DFT results

r2SCAN gives Y2AuBi (I4/mmm) a heat of formation of -0.74 eV atom⁻¹. r2SCAN predicts that MgP4 (P21/c) has a cell volume per atom of 19.7 Å^3/atom. r²SCAN+U predicts that LiCoGeO4 (Imma) has a net spin moment of 0.00 μB per atom. r2SCAN predicts that NaMgN (P-421m) has a density ρ of 2.51 g/cc, an E_compound − E_competing phases of 79 meV per atom and a cohesive energy per atom of 2.98 eV atom⁻¹. r²SCAN+U predicts that molybdenum(V) oxide (C2/c) has a density ρ of 4.19 g/cc, an E_compound − E_competing phases of 43 meV per atom and a density of states at the Fermi energy of 0.04 per eV per atom. r2SCAN gives Cu5Zn2O8 (Immm) a heat of formation of -0.86 eV atom⁻¹. r²SCAN+U+rVV10 gives alpha-manganese(II) sulfate a heat of formation of -1.83 eV atom⁻¹. As measured, MnSO4 (Cmcm) has a formation enthalpy of -254.6 kcal/mol, or -1.8401 eV/atom (298 K, evaluated from literature data). r2SCAN predicts that CuMn4O8 (Cm) has a heat of formation of -1.84 eV atom⁻¹. r2SCAN gives CsPt3Tl (P-3m1) a calculated VBM–CBM gap of 0.00 eV. PBE predicts that pyrite-type magnesium ditelluride (Pa-3) has a heat of formation of -0.58 eV atom⁻¹. r2SCAN gives InAlAs2 (R3m) a cell volume per atom of 25.6 Å^3/atom. r2SCAN predicts that chromium gallium carbide (P6_3/mmc) has a density ρ of 6.50 g/cc, an E_compound − E_competing phases of -40 meV per atom, a cohesive energy per atom of 4.46 eV atom⁻¹ and a density of states at the Fermi energy of 0.37 per eV per atom. As measured, it has a density of 6.81 g/cm³ (theoretical density from lattice parameters). r2SCAN predicts that UCr4C4 (I4/m) has a heat of formation of -0.14 eV atom⁻¹. r2SCAN predicts that Li2TcCl6 (P-31c) has a density ρ of 2.82 g/cc and a cohesive energy per atom of 3.39 eV atom⁻¹. r2SCAN predicts that ZnBeS2 (Cm) has a heat of formation of -1.08 eV atom⁻¹. r²SCAN+rVV10 predicts that Cs4CrAgAs3 (Pm) has a cell volume per atom of 36.0 Å^3/atom. r²SCAN+U gives manganese sesquioxide (Iba2) a largest atomic magnetic moment of 3.27 μ_B, a magnetisation μ0M of 0.00 T and a lowest energy among non-FM spin configurations, referenced to FM of -28 meV per magnetic atom. Measurements on Mn2O3 (Pbca) find an ordered moment of 3.1 μB (for Mn, 2 K, neutron powder diffraction). r²SCAN+rVV10 gives YAg2BiSe4 (C2/m) a density ρ of 7.15 g/cc, an E_compound − E_competing phases of 24 meV per atom and a cohesive energy per atom of 3.86 eV atom⁻¹. PBEsol predicts that ZnCr2TeSe3 (R-3m) has a largest atomic magnetic moment of 2.87 μ_B, a magnetisation μ0M of 0.47 T, a magnitude of the spin polarization at the Fermi level of 59 % and a lowest energy among non-FM spin configurations, referenced to FM of 6 meV per magnetic atom. r²SCAN+D4 predicts that Bi4GeTe7 (P-3m1) has a heat of formation of -0.23 eV atom⁻¹. When it is measured, the formation enthalpy is -231.7 kJ/mol (298 K, EMF). r²SCAN+rVV10 predicts that BaRuF6 (R-3) has a net spin moment of 0.25 μB per atom. r2SCAN predicts that CuF4 (Cmce) has a largest atomic magnetic moment of 0.53 μ_B, a magnetisation μ0M of 0.00 T, a magnitude of the spin polarization at the Fermi level of 0.0 % and a lowest energy among non-FM spin configurations, referenced to FM of -49 meV per magnetic atom. r2SCAN gives Li9MoTc7O32 (Amm2) a cell volume per atom of 13.0 Å^3/atom. r2SCAN predicts that CaCdSn (P-62m) has a cell volume per atom of 26.5 Å^3/atom. r2SCAN gives Mg2CdF6 (P-31m) a net spin moment of 0.00 μB per atom. G₀W₀@r²SCAN predicts that TlInSi2Se6 (P1) (start: r²SCAN) has a minimum direct band gap Eg (G0W0 on r2SCAN) of 3.68 eV and a r2SCAN-based G0W0 direct–fundamental gap difference of 0.08 eV. r2SCAN predicts that ZrTa2B2C (Cmmm) has a cell volume per atom of 12.0 Å^3/atom. r²SCAN+U gives NaCrF4 (C2) a heat of formation of -3.00 eV atom⁻¹. r²SCAN+U+rVV10 gives K2NiCoCl6 (P2_1/m) a calculated direct gap Eg^dir of 3.18 eV. r2SCAN gives Sr4Fe2O7 (C2/m) a cell volume per atom of 14.2 Å^3/atom. r2SCAN gives LaYbAlO4 (I4mm) a heat of formation of -3.46 eV atom⁻¹. r2SCAN gives LiBPO4F (P2_1) a net spin moment of 0.00 μB per atom.